Calculated properties

We ran HSE06+D3(BJ) on EuOBr (No. 129) (+2.4% strain along [001], no Poisson relaxation) and found that its largest spin moment on one atom is 5.913 μB.
We ran AM05 on Co4CuAl3 (P4mm) and found that its density of states within about 0.2 eV of the Fermi level is 0.845 states/eV per atom, its spin polarisation near the Fermi level is -52.95 % and its largest spin moment on one atom is 1.797 μB.
We ran HSEsol on rock-salt RbF and found that its calculated band gap is 7.60 eV. Experimentally, it has a band gap of 10.3 eV.
We ran PET-MAD-S 1.6 (machine-learned potential) on SnPo (F-43m) and found that its volume is 47.7 Å³/atom.
We ran r²SCAN on Bi<sub>6</sub>O<sub>8</sub>S (No. 148) and found that its mean electron effective mass is 0.42 m_e.
We ran WC on BiRuO<sub>3</sub> (No. 221) and found that its density of states within about 0.2 eV of the Fermi level is 0.719 states/eV per atom, its spin polarisation near the Fermi level is -43.32 % and its largest spin moment on one atom is 0.827 μB.
We ran HSE on Ni<sub>6</sub>Ga<sub>2</sub>Cd (No. 12) and found that its density of states within about 0.2 eV of the Fermi level is 0.443 states/eV per atom.
We ran r²SCAN on Sc<sub>3</sub>RuIr<sub>2</sub>Al<sub>3</sub> (No. 189) (uniaxial strain ε = -2.4% along [0001]) and found that its mean transverse strain is 0.734 %.
We ran MACE-MPA-0+D3(BJ) (machine-learned potential) on Sb4Ta2O11 (P-1) (+1.5% biaxial strain in the (001) plane) and found that its volume is 14.9 Å³/atom.
When Ag<sub>2</sub>Se (No. 63) is calculated with OFR2, the volume is 22.0 Å³/atom. Measurements on Ag2Se (P212121) find a volume of 19.80 Å³/atom (diffraction).
We ran LDA on NaBaCdSb (F-43m) and found that its Poisson's ratio (Hill average) is 0.337, its longitudinal speed of sound in a polycrystal is 2.905 km/s, its transverse speed of sound in a polycrystal is 1.440 km/s and its elastic Debye temperature is 154.7 K.
We ran MACE-MPA-0 (machine-learned potential) on ordered Cs<sub>0.5</sub>K<sub>1.5</sub>S (No. 69) and found that its volume is 38.0 Å³/atom.